First-principles data

Crystal & Space group & System & Method & Remark & Formation energy [eV per atom] & experiment \\
\hline
Mg3SeTe2 & Imm2, no. 44 & - & SevenNet-0 (machine-learned potential) & - & -1.0 & - \\
Ga3GdO6 & Cm, no. 8 & - & MACE-MPA-0+D3(BJ) (machine-learned potential) & - & -2.4 & - \\
VHf3Se8 & - & free-standing 2D crystal & GGA-PBEsol & doubtful & -1.1 & - \\
NiPb2B2O6 & P2_1/c, no. 14 & - & PBE+U & - & -2.1 & - \\
GeBi2Se2Te2 & - & free-standing 2D crystal & SevenNet-0 (machine-learned potential) & doubtful: it includes the strain energy of another functional's geometry & -0.3 & - \\
TiCrN2 & P4/mmm & - & revTPSS & doubtful: it includes the strain energy of another functional's geometry & -1.2 & - \\
Al3GaAs4 & R3m & - & GGA-PBE & - & -0.5 & - \\
CsCl-type AgSc & - & - & PET-MAD-S 1.6 (machine-learned potential) & - & -0.3 & formation enthalpy -52.5 kJ/mol \\
Ge2SnTiO6 & P4/mmm & - & vdW-DF-cx & doubtful: it includes the strain energy of another functional's geometry & -1.7 & - \\
Sc7InN8 & P2/m & - & PET-OMat-S (machine-learned potential) & - & -1.7 & - \\
TiSnBa2O6 & Fm-3m, no. 225 & - & r²SCAN+rVV10 & - & -3.0 & - \\
AlCuCo & P3m1, no. 156 & - & PET-OMat-S (machine-learned potential) & - & 0.0 & - \\
GaIn2P2As & P3m1, no. 156 & - & WC & - & -0.2 & - \\
ZrAl2CaO6 & R32, no. 155 & - & DFT-LDA & doubtful: it includes the strain energy of another functional's geometry & -3.5 & - \\
HfMoW2S8 & P3m1, no. 156 & - & SevenNet-0 (machine-learned potential) & doubtful: it includes the strain energy of another functional's geometry & -1.0 & - \\
K2NaNb3Se9 & P3m1 & - & MACE-MPA-0+D3(BJ) (machine-learned potential) & - & -0.7 & - \\